Calculated properties

Task: estimate the hybrid DFT (HSE06) result for CaZrIr (#129).
Answer: N(E) within ~0.2 eV of EF 0.887 states/eV per atom

Q: What does GFN1-xTB (tight binding) give for ordered GaAs0.8Sb0.2 (#160) (remark: without LO-TO splitting)?
A: The highest Γ-point phonon frequency is 244 cm-1.

Q: What does GW (G₀W₀@PBE) give for ZnAlInTiO6 (#146)?
A: The computed band-gap energy is 4.70 eV.

As measured, CO2 (alpha-CO2 (cubic), Pa-3) has a highest zone-centre phonon of 2344 cm⁻¹ (film, 65 K, infrared transmission spectroscopy).
Task: estimate the HSE06+D3 result for CO2 (#136) (remark: without LO-TO splitting).
Answer: highest Γ-point phonon frequency 2431 cm-1

Task: estimate the DFT (r2SCAN) result for Be6TeO5 (P31m).
Answer: average volume per atom 9.1 A^3/atom

Q: What does hybrid DFT (HSE06) give for BaCo2F6 (#162)?
A: The largest on-site spin moment is 2.742 Bohr magnetons.

Q: What does hybrid DFT (HSE06) give for Zr3SSeTe4 (#156) ((0001) biaxial strain, ε = +2%)?
A: The computed band-gap energy is 0.00 eV.

Task: estimate the DFT (r2SCAN) result for GeSi5C5Sn (P3m1) (at 5 GPa).
Answer: N(E) within ~0.4 eV of EF 0.102 states/eV per atom

Task: estimate the DFT (PBEsol) result for ErFe2Si2 (#139).
Answer: magnetic moment 0.66 μB/atom

Q: What does vdW-DF-cx give for NbAu4 (#87) ([001] axis strained uniaxially by -2.4%)?
A: The average volume per atom is 17.2 A^3/atom.

Task: estimate the DFT (r2SCAN) result for CoAuNi (#107) (remark: without LO-TO splitting).
Answer: highest Γ-point phonon frequency 263 cm-1

Measurements on Sr2Sb2O7 (Imma) find a = 7.456, b = 10.371, c = 7.686 Å (powder, on the paper's own axes).
Q: What does DFT (r2SCAN) give for weberite Sr2Sb2O7 ((001) biaxial strain, ε = -2.4%)?
A: The lattice parameter a is 7.303 Å, the b lattice parameter is 10.15 Å, the cell length c is 7.841 Å, the density is 6.065 g/cc, the mean nearest-neighbour distance is 2.043 Å and the minimum first-shell coordination distance d_min of O is 1.935 Å.

Q: What does DFT (r2SCAN) give for ordered Mg0.5Hg0.5S (#115)?
A: The lattice parameter a is 4.122 Å, the cell length c is 5.709 Å, the density is 4.947 g/cc, the mean nearest-neighbour distance is 2.479 Å, the minimum first-shell coordination distance d_min of S is 2.449 Å and the longest S bond length in the first coordination shell is 2.568 Å.

Q: What does DFT (r2SCAN) give for AuAgSn (F-43m)?
A: The formation energy from the elements is -0.05 eV per atom.

Q: What does PET-OMAD-S+D3(BJ) (machine-learned potential) give for Au2MgSiSe2Te2 (C2)?
A: The modulus of rigidity (Hill average) is 14.84 GPa, the isotropic Young's modulus in the Voigt–Reuss–Hill (VRH) scheme is 39.52 GPa, the Hill-averaged Poisson ratio is 0.331, the longitudinal sound velocity vl (polycrystalline) is 2.806 km s⁻¹, the polycrystalline transverse sound velocity is 1.409 km s⁻¹ and the elastic Debye temperature θD is 163.4 K.

Q: What does WC give for PbH2CdO2Cl2 (#156) (remark: without LO-TO splitting)?
A: The highest Γ-point phonon frequency is 3448 cm-1.

Task: estimate the DFT (PBEsol) result for Ge2SnS2Se (P3m1) (remark: without LO-TO splitting).
Answer: highest Γ-point phonon frequency 249 cm-1

Task: estimate the DFT (PBEsol) result for MgSnBr6 (R-3) (-1.5% biaxial strain in the (0001) plane).
Answer: strain-induced change in total energy 1.541 meV per atom and mean in-plane stress σ∥ (positive = tensile) -0.620 GPa

Q: What does HSE03 give for MgYInCu (#216) (in the MgYAgCu lattice)?
A: The N(E) within ~0.2 eV of EF is 0.300 states/eV per atom and the mean carrier speed at the Fermi energy is 8.455 10⁵ m/s.

Q: What does AM05 give for L12 AuPd3 (#221)?
A: The N(E) within ~0.2 eV of EF is 1.346 states/eV per atom and the mean carrier speed at the Fermi energy is 2.848 10⁵ m/s.

Task: estimate the r2SCAN+D3(BJ)-ATM result for MgLa2HfO6 (#12) (remark: without LO-TO splitting).
Answer: highest Γ-point phonon frequency 723 cm-1

Q: What does hybrid DFT (HSE06) give for Ti2Ru5Ir (Amm2)?
A: The average volume per atom is 13.8 A^3/atom.

Q: What does DFT (r2SCAN) give for Ga2BN2P (#44) ([001] axis strained uniaxially by +1%)?
A: The average volume per atom is 11.7 A^3/atom.

Q: What does DFT (r2SCAN) give for YCo2Ge2 (#139) ((001) biaxial strain, ε = -3%) (remark: without LO-TO splitting)?
A: The highest Γ-point phonon frequency is 332 cm-1.

Q: What does DFT (PBEsol) give for NiAs-type TiS?
A: The N(E) within ~0.4 eV of EF is 0.550 states/eV per atom.

Task: estimate the DFT (r2SCAN) result for FrKI2 (#166) ((0001) biaxial strain, ε = -1.5%).
Answer: static relative permittivity 5.2

Q: What does MACE-MPA-0 (machine-learned potential) give for Mg4IrPdIn2 (#187)?
A: The lowest optical-branch frequency at the BZ center (negative for an imaginary mode) is 51.96 cm-1.

When WTe2 (1T' monolayer, Pmn21) is measured, the band gap is 0.06 eV (monolayer, film, ARPES).
Task: estimate the DD-PBE0 result for 2H-WTe2 (P63/mmc).
Answer: computed band-gap energy 1.13 eV

Q: What does PET-OMat-S (machine-learned potential) give for Cd2Zn5STe6 (R3m)?
A: The modulus of rigidity (Hill average) is 17.44 GPa, the isotropic Young's modulus in the Voigt–Reuss–Hill (VRH) scheme is 45.69 GPa, the second-order elastic constant C11 is 63.75 GPa, the second-order elastic constant C12 is 28.10 GPa, the second-order elastic constant C13 is 24.13 GPa and the second-order elastic constant C33 is 81.92 GPa.

Experimentally, NaAlSiO4 (nepheline, P63) has a static permittivity of 6.82 (natural mineral).
Q: What does DFT (PBEsol) give for NaAlSiO4 (#82)?
A: The static relative permittivity is 5.4.

Q: What does hybrid DFT (HSE06) give for ordered Rb0.5Na0.5O3 (#12)?
A: The formation energy from the elements is -0.26 eV per atom.

Task: estimate the rVV10 result for CAl4Cl6O (R3m) (remark: without LO-TO splitting).
Answer: highest Γ-point phonon frequency 2038 cm-1